Simulation summary

According to HSE06, BiFeO3 (space group Pcca) has an atomic volume of 14.4 Å³ per atom. Experimentally, BiFeO3 (R3c) has a volume of 12.47 Å³/atom (295 K, diffraction).
At the r2SCAN level, YNiPb2 (space group Cmcm) shows a formation energy per atom of -0.30 eV per atom.
At the r2SCAN level, CuMnWO6 (space group P-421m) shows a formation energy per atom of -1.81 eV per atom.
According to r2SCAN+U+rVV10, Rb4Cr3Cl10 (space group P-1) has a net magnetization of 0.00 μ_B/atom.
According to PBE, Tb2CuAuZn2 (space group Pmc2_1) has a theoretical density of 9.81 g/cm3, a formation energy ΔEcp relative to the most competing phases of 13 meV atom⁻¹ and a Fermi-level density of states of 0.63 per eV per atom.
At the HSE06 level, Cs3Zn4Sb5O18 (space group P-62c) shows a calculated Eg^dir of 3.75 eV.
At the G0W0 from r2SCAN level, Cs2MgHgF6 (space group Fm-3m) (start: r²SCAN) shows a minimum direct gap from r²SCAN-based G₀W₀ of 6.79 eV and a smallest vertical gap minus band gap by single-shot GW on r2SCAN orbitals of 0.00 eV.
At the r2SCAN level, NaCuZnTe2 (space group P3m1) shows a calculated band-gap energy of 0.57 eV.
At the r2SCAN level, MoAu2 (space group Immm) shows a theoretical density of 15.93 g/cm3, a formation energy ΔEcp relative to the most competing phases of 323 meV atom⁻¹, an atomisation energy per atom of 3.84 eV per atom and a Fermi-level density of states of 0.69 per eV per atom.
At the r2SCAN+U level, Cs3Co2O5Br (space group P3m1) shows a net magnetization of 0.00 μ_B/atom.
According to PBEsol, Reuss's bound at 300 K, CaAlSiN3 (space group Cc) has a PBEsol-calculated K_Reuss at 300 K of 169 GPa.
According to HSE06, NaCuTe (space group P4/nmm) has a calculated Eg^dir of 1.64 eV, a theoretical density of 5.16 g/cm3 and a formation energy ΔEcp relative to the most competing phases of 8 meV atom⁻¹.
At the r2SCAN level, Hf6Ga2CN (space group Fm-3m) shows a B0 of 160 GPa.
At the PBEsol level, ZrGeTe (space group P4/nmm) shows a net magnetization of 0.00 μ_B/atom.
At the HSE06 level, Cs2AuOF (space group Cmcm) shows a formation energy per atom of -1.51 eV per atom.
According to r2SCAN+rVV10, CuNb3Se6 (space group P6_322) has an atomic volume of 20.6 Å³ per atom.